PBEsol+SOC run on tetragonal PuIn3 [P4/mmm] (remark: not the ground state) finished: DOS within ~0.4 eV of EF = 1.605 states/eV per atom, largest atomic spin magnetic moment = 4.790 μB, highest atom-resolved orbital moment mL in absolute value = 2.731 μB
EAM (force field) run on trigonal Ti5Cu3Pt2 [P3m1] finished: G_Hill = 37.82 GPa, E_Hill = 102.9 GPa, elastic constant C11 = 180.0 GPa, elastic constant C12 = 117.9 GPa, elastic constant C13 = 77.71 GPa, elastic constant C33 = 200.2 GPa
r²SCAN run on tetragonal Co2NiAl5 [I4mm], -2.4% uniaxial strain along [100] finished: average volume per atom = 12.3 Å^3/atom
evGW0@r2SCAN run on tetragonal CS2 [P42/mnm], at 6 GPa finished: computed minimum direct band gap = 4.151 eV
MGGAC run on tetragonal Ti4PtGa [I422], +0.8% biaxial strain in the (110) plane finished: DOS within ~0.2 eV of EF = 1.200 states/eV per atom
r²SCAN run on monoclinic ordered Ta0.5Nb1.5AsN [Cm] finished: average volume per atom = 14.1 Å^3/atom
r²SCAN run on orthorhombic ScVO3 [Pnma], -0.5% uniaxial strain along [010] finished: average volume per atom = 10.2 Å^3/atom
PET-OMat-S (machine-learned potential) run on tetragonal BeCd2HgS4 [I-42m] finished: B0 = 60 GPa
r²SCAN run on monoclinic Sc2Cu6Ge [C2/m], +3% uniaxial strain along [100] (remark: doubtful) finished: strain energy Es = 4.283 meV/atom
GGA-PBEsol run on hexagonal ordered Hg0.5Zn0.5Te [P63mc] finished: average volume per atom = 31.2 Å^3/atom
SCAN run on TaW2S2Se4 [P3m1] finished: DOS within ~0.2 eV of EF = 0.436 states/eV per atom
PBEsol0 run on tetragonal MgLi2GeSe4 [I-42m] finished: computed VBM–CBM gap = 3.30 eV
r2SCAN+D3(BJ) run on orthorhombic TaPtTe5 [Cmcm], +1.5% biaxial strain in the (010) plane finished: DOS within ~0.4 eV of EF = 0.288 states/eV per atom, strain energy Es = 5.781 meV/atom, average in-plane stress (σxx + σyy)/2 (tensile > 0) = 2.130 GPa
r²SCAN run on tetragonal NbVRu4Zn2 [P4/mmm], -1% uniaxial strain along [110] finished: mean lateral strain ε_lat = 0.311 %
PET-OMat-S (machine-learned potential) run on tetragonal Sc4CPb2 [I4/mmm] finished: elastic constant C44 = 22.32 GPa, isotropic Poisson ratio (VRH) = 0.259, vL (polycrystal) = 4.455 km s⁻¹, transverse acoustic velocity vT in polycrystalline form = 2.541 km s⁻¹, Debye temperature derived from elastic moduli = 300.5 K
GGA-PBEsol run on tetragonal YRuPO [P4/nmm], +1% biaxial strain in the (001) plane finished: DOS within ~0.2 eV of EF = 0.316 states/eV per atom, strain energy Es = 2.467 meV/atom, average in-plane stress (σxx + σyy)/2 (tensile > 0) = 2.595 GPa
HSE run on orthorhombic YGe3 [Cmcm], +2% biaxial strain in the (100) plane, other dimensions held finished: DOS within ~0.2 eV of EF = 0.302 states/eV per atom, strain energy Es = 9.337 meV/atom, average in-plane stress (σxx + σyy)/2 (tensile > 0) = 3.441 GPa
PET-OMat-S (machine-learned potential) run on Zn3Pb5Se4Te4 [Cm] finished: formation energy = -0.39 eV/atom
TPSS run on ZrTiS4 [P2/m] finished: computed minimum direct band gap = 0.601 eV
SOGGA run on trigonal CdAl2GeO6 [P-3m1] finished: R at 589 nm = 10.84 %, refractive index at 589 nm = 1.980, extinction coefficient κ (λ = 589 nm) = 0.052, refractive index at 193 nm = 2.151, extinction coefficient κ (λ = 193 nm) = 0.546
GGA-PBEsol run on orthorhombic URh2Si2 [Fmmm], +0.75% biaxial strain in the (110) plane finished: average volume per atom = 15.9 Å^3/atom [experiment: unstrained URh2Si2 (I4/mmm): volume 16.08 Å³/atom (diffraction)]
PET-OMat-S (machine-learned potential) run on tetragonal In4N2AsSb [P-4m2], +1.5% uniaxial strain along [100] finished: strain energy Es = 0.999 meV/atom, uniaxial stress σ (positive in tension) = 0.853 GPa
sX-LDA run on tetragonal ordered FrNa0.5Li0.5Se [P-4m2] finished: computed minimum direct band gap = 2.261 eV, median photon energy hν for optical transitions = 5.731 eV
r2SCAN+D3(BJ) run on C14H16Cu2N8S4 [P-1], at 1.5 GPa (remark: without LO-TO splitting) finished: highest Γ-point phonon frequency = 3600 cm^-1